First-principles data

cupric sulfate (space group #2) was studied in r2SCAN+U+rVV10, where its largest atomic magnetic moment equals 0.72 μ_B, its saturation magnetic polarisation Js equals 0.00 T and its lowest energy among non-FM spin configurations, referenced to FM equals -9 meV per magnetic atom. Measurements on CuSO4 (Pnma) find an ordered moment of 1 μB (for Cu, roughly, by neutron diffraction).